First-principles data

According to r²SCANh, cerussite (PbCO3) (Pnma) has an energy of formation of -1.49 eV per atom. As measured, PbCO3 (Pnma) has a formation enthalpy of -699.2 kJ/mol, or -1.449 eV/atom (cerussite, 298.15 K).
At the revPBE level, ZnMn2O4 (I41/amd) shows a calculated band gap of 1.04 eV. Measurements on it find a band gap of 1.7 eV (spinel, p-type).
According to DFT (PBEsol), Th3P4-type La3Se4 has a net moment of 0.00 μB per atom.
According to DFT (PBEsol), S4Tm2Zn (Pnma) has a volume of 22.5 Å³ per atom. Measurements on it find a volume of 23.21 Å³/atom (diffraction).